DFT results

Crystal; Space group; Case; Theory; Remark; Result; measured
ZrInSeS; R3m; -; SCAN+rVV10; doubtful: it includes the strain energy of another functional's geometry; ΔH_f -1.21 eV/atom; -
Zr₂Ru₃PdSi₃; #38; -; MACE-MPA-0 (machine-learned potential); -; ΔH_f -0.79 eV/atom; -
ordered Ga₀.₇₅Al₀.₂₅As; #115; germanium substituting for arsenic (next to 2 Al and 2 Ga), 1 of 16 replaced; DFT-r2SCAN; -; "cell length a 4.002 Å; c-axis lattice parameter 11.41 Å; avg. dopant–NN distance (4 neighbors) 2.445 Å; per-atom volume change ΔV/V_0 0.195 %"; -
Sc2PdPt3Zn3; Cm; -; DFT-PBEsol; -; "density of electronic states g(E) within roughly 0.4 eV on either side of the Fermi level 0.338 states/eV per atom; ΔH_mix relative to Sc₂Pt₄Zn₃ (C2/m) and Sc₂Pd₄Zn₃ (C2/m) -6.005 meV/atom"; -
zircon (ZrSiO₄); -; chromium substituting for zirconium, 1 of 6 replaced; DFT-HSE06; doubtful; calculated largest energy gap near the Fermi level 1.541 eV; undoped ZrSiO4 (I41/amd): band gap = 7.1 eV (estimate from synchrotron-excited luminescence spectra)
YSc₅AlN₇; #8; neutral scandium vacancy defect (site 4 of 5), supercell size: 42 atoms; DFT (LDA); -; "calculated largest energy gap near the Fermi level 0.474 eV; calculated E_gap (HOMO-LUMO) 0.000 eV"; -
monoclinic Y2O3; C2/m; (001) surface, 5.6 Å film; DFT-PBEsol; -; E_vac − E_CBM 1.72 eV; Y2O3 (Ia-3): electron affinity = 1.84 eV
Ti₃Cr₂N₅(001); #71; 7.3 Å thick film; DFT-r2SCAN; -; electron work function 3.33 eV; -
MgIn₈; #139; copper substituting for magnesium, 1 of 4 replaced; DFT-r2SCAN; -; density of electronic states g(E) within roughly 0.4 eV on either side of the Fermi level 0.430 states/eV per atom; -
Ti₂Pd₃Ag(101); #123; 11.0 Å thick film; DFT-HSE06; doubtful: it includes the strain energy of another functional's geometry; E_surf 1.59 J m-2; -
Ag₂Cu₃; #123; -; MEAM (force field); -; mean atomic volume 13.8 Å³ per atom; -
NbWTi₂O₈; #35; neutral titanium vacancy defect (site 2 of 2), supercell size: 24 atoms; DFT-HSE06; -; density of electronic states g(E) within roughly 0.4 eV on either side of the Fermi level 0.287 states/eV per atom; -